Simulation summary

We ran LDA on PbO (plumbous oxide) (P4/nmm) and found that its lattice constant a is 3.944 angstrom and its lattice constant c is 4.891 angstrom. Experimentally, PbO (P4/nmm) has a = 3.974, c = 5.022 Å (litharge).
When CeTe3 (Cmcm) is calculated with LAK, the lattice constant a is 4.486 angstrom, the unit-cell edge length b is 27.585 angstrom and the lattice constant c is 4.454 angstrom. As measured, CeTe3 (Cmcm) has b = 26.02 Å (single crystal, X-ray diffraction, on the paper's own axes).
When Ag5SbS4 (Cmc2_1) is calculated with PBEsol, the lattice constant a is 7.687 angstrom, the unit-cell edge length b is 12.136 angstrom and the lattice constant c is 8.573 angstrom. Experiment gives it a = 7.84, b = 12.47, c = 8.54 Å (diffraction, on the paper's own axes).
We ran rev-vdW-DF2 on Pb4Ga4GeS12 (P-42_1c) and found that its lattice constant a is 12.776 angstrom and its lattice constant c is 6.093 angstrom. In the lab, it shows a = 12.673, c = 6.128 Å (293 K, diffraction).
We ran r2SCAN on tongbaite (trichromium dicarbide) and found that its lattice constant a is 5.549 angstrom, its unit-cell edge length b is 2.796 angstrom and its lattice constant c is 11.501 angstrom. In the lab, Cr3C2 (Pnma) shows a = 5.553 Å (on the paper's own axes).
We ran PBE+U on Ba2V2Te2O11 (P2_1/m) and found that its lattice constant a is 7.669 angstrom, its unit-cell edge length b is 7.779 angstrom, its lattice constant c is 9.758 angstrom and its lattice parameter β is 94.06 deg.
When rhombohedral Bi (R-3m) is calculated with r2SCAN+D3, the lattice constant a is 4.515 angstrom and the lattice constant c is 12.082 angstrom. Experiment gives it a = 4.53, c = 11.8 Å (rhombohedral).
We ran revPBE+D3 on CsCdAuS2 (Cmme) and found that its lattice constant a is 6.543 angstrom, its unit-cell edge length b is 14.014 angstrom and its lattice constant c is 6.057 angstrom. In experiments on CsCdAuS2 (Cmme), a = 6.583, b = 14.055, c = 6.037 Å (diffraction, on the paper's own axes).
When gray tin (elemental tin) is calculated with PBE, the lattice constant a is 6.655 angstrom. Measurements on it find a = 6.489 Å (298 K, semiconducting form).
When pyrite-type osmium ditelluride is calculated with RPBE, the lattice constant a is 6.507 angstrom. Measurements on OsTe2 (Pa-3) find a = 6.38 Å (C2 (pyrite type), diffraction).
When scheelite-type barium tungsten oxide is calculated with revTPSS, the lattice constant a is 5.655 angstrom and the lattice constant c is 12.690 angstrom. When it is measured, a = 5.614, c = 12.715 Å (tetragonal).
We ran BEEF-vdW on orthorhombic caesium lead bromide (Pnma) and found that its lattice constant a is 8.589 angstrom, its unit-cell edge length b is 12.052 angstrom and its lattice constant c is 8.346 angstrom. Experiment gives it a = 5.874 Å (perovskite, on the paper's own axes).